Computed values

## ScBN2 (C2/m), (001) surface, 14.6 Å film
rev-vdW-DF2 results
work function: 4.56 eV

## Ag2LaSi2 (I4/mmm), aluminum replacing silicon (Al_{Si}), sublattice concentration 1/10
SOGGA results
density of states within about 0.4 eV of the Fermi level: 0.291 states/eV per atom

## C5Si2TiW2 (R3m), neutral tungsten on the silicon site (W_{Si}) (site 1 of 2), 40-atom supercell
r²SCAN+D3(BJ)-ATM results
density of states within about 0.4 eV of the Fermi level: 0.358 states/eV per atom

## Ba3In2Sn3 (P21/m), bismuth replacing tin (Bi_{Sn}) (9-fold site), sublattice concentration 1/12
DFT-r2SCAN results
density of states within about 0.4 eV of the Fermi level: 0.410 states/eV per atom

## CsIO6Ti (P312), neutral oxygen-site vacancy (V_{O}), 27-atom supercell
HSEsol results
computed widest gap near the Fermi level: 3.527 eV
computed gap between filled and empty levels: 3.527 eV

## Cs2O3Se (P-3m1)
DFT-r2SCAN results
remark: doubtful
mean electron effective mass: 2.15 electron masses

## zinc-blende ZnSe (F-43m), Nb substituting for Zn, 1 in 16
DFT (LDA) results
net spin moment of the cell: 2.926 μB
largest spin moment on one atom: 2.167 μB

## C5Ti3V2 (C2/m)
rev-vdW-DF2 results
density of states within about 0.4 eV of the Fermi level: 0.356 states/eV per atom

## Hf2MgN4Zn (C2)
DFT-r2SCAN results
volume: 13.7 Å³ per atom

## BaFMnP (P4/nmm), neutral hydrogen interstitial (H_{i}), 32-atom supercell
SOGGA11 results
density of states within about 0.4 eV of the Fermi level: 0.600 states/eV per atom
spin polarisation near the Fermi level: -46.29 %
net spin moment of the cell: 8.766 μB
largest spin moment on one atom: 1.412 μB

## Cu2Ga2YZr (P-6m2), (11-20) facet, thickness t = 8.5 Å
vdW-DF2 results
work function: 4.35 eV

## Ba4O3 (P-43m), Ca substituting for Ba, 1 in 16
DFT (LDA) results
remark: doubtful: it includes the strain energy of another functional's geometry
substitution energy: -0.38 eV

## PtPd14Bi (Amm2), neutral Pd vacancy (site 5 of 7), 32-atom cell, from the pure elements
vdW-DF-C09 results
remark: doubtful: it includes the strain energy of another functional's geometry
formation energy: 1.82 eV

## Ta5Pd (P4/mmm)
DFT (LDA) results
density of states within about 0.2 eV of the Fermi level: 0.985 states/eV per atom

## Au6CuSn12 (R-3)
SevenNet-l3i5 (machine-learned potential) results
elastic constant C44: 7.23 GPa
Poisson's ratio (Hill average): 0.437
longitudinal speed of sound in a polycrystal: 2.745 km/s
transverse speed of sound in a polycrystal: 0.916 km/s
elastic Debye temperature: 103.8 K

## Fe4Ni3Pt (Pmma)
DFT-HSE06 results
largest spin moment on one atom: 3.283 μB

## Al2In4P5Sb (P1), sulfur replacing phosphorus (S_{P}) (site 5 of 5), sublattice concentration 1/10
DFT-r2SCAN results
lattice constant a: 4.172 Å
lattice constant b: 7.179 Å
lattice constant c: 11.01 Å
mean distance from the doped site to its 4 nearest neighbours: 2.609 Å
change in volume per atom: 1.104 %

## isoferroplatinum (FePt3)
DFT (LDA) results
remark: not the ground state
density of states within about 0.4 eV of the Fermi level: 1.119 states/eV per atom
spin polarisation near the Fermi level: -39.29 %
largest spin moment on one atom: 3.125 μB
observed: ordered moment 3.3 μB (for Fe)

## ZrTi4S10 (P-3m1), neutral O interstitial, 45-atom cell, from the pure elements
HSE06+D3(BJ) results
remark: doubtful: it includes the strain energy of another functional's geometry
formation energy: -0.92 eV

## alpha-Sn, substitutional aluminum (Al_{Sn}), 3.12% Al doping
HSEsol results
remark: doubtful
density of states within about 0.4 eV of the Fermi level: 0.111 states/eV per atom

## FeNbRh6 (P4/mmm)
r²SCAN+rVV10 results
density of states within about 0.4 eV of the Fermi level: 0.746 states/eV per atom
spin polarisation near the Fermi level: 5.83 %
largest spin moment on one atom: 3.450 μB

## Ag4RhSc5 (P4/mmm), titanium replacing scandium (Ti_{Sc}) (next to 8 Ag), sublattice concentration 1/20
DFT-PBEsol results
substitution energy: 0.94 eV

## PbS2Sn (Pmmn), (100) facet, thickness t = 8.2 Å
PET-MAD-S 1.6 (machine-learned potential) results
surface energy: 0.21 J/m²

## CSi5 (P-4m2), neutral silicon-site vacancy (V_{Si}) (site 2 of 6), 48-atom simulation cell, C-rich chemical potentials
DFT-PBEsol results
remark: doubtful
formation energy: 2.04 eV

## S3SeSnZr (Imm2)
MS2 results
computed widest gap near the Fermi level: 0.325 eV
computed gap between filled and empty levels: 0.325 eV

## PbSnTe2 (R3m), neutral tin on the lead site (Sn_{Pb}), supercell size: 28 atoms, reference: pure elements
DFT-PBEsol results
formation energy: 0.22 eV

## Al2S3SeTe (Cm)
r²SCAN+D3(BJ) results
hole mass (harmonic mean over directions): 0.374 m_e

## N15OPd8 (P1), large pair separation
GAM results
remark: doubtful: it includes the strain energy of another functional's geometry
interaction energy of the pair (negative for attraction): -0.233 eV

## Au3PdSn6 (P21/c)
MACE-MPA-0 (machine-learned potential) results
shear modulus (Hill average): 13.90 GPa
Young's modulus (Hill average): 38.58 GPa
Poisson's ratio (Hill average): 0.388
longitudinal speed of sound in a polycrystal: 2.776 km/s
transverse speed of sound in a polycrystal: 1.189 km/s
elastic Debye temperature: 139.1 K

## AsCaOSc (Pmma), phosphorus replacing oxygen (P_{O}), sublattice concentration 1/8
SevenNet-0 (machine-learned potential) results
substitution energy: 5.46 eV

## Mg6SrZn4 (P-6m2)
HSEsol results
remark: doubtful
density of states within about 0.4 eV of the Fermi level: 0.307 states/eV per atom

## orthorhombic SeSn (Pnma), ultrathin sheet, layer count 2
r²SCAN+rVV10 results
computed smallest direct gap: 1.466 eV
observed: bulk SeSn (orthorhombic (GeS-type, Pnma)): smallest direct gap 1.07 eV (single crystal, 20 K, photoreflectance)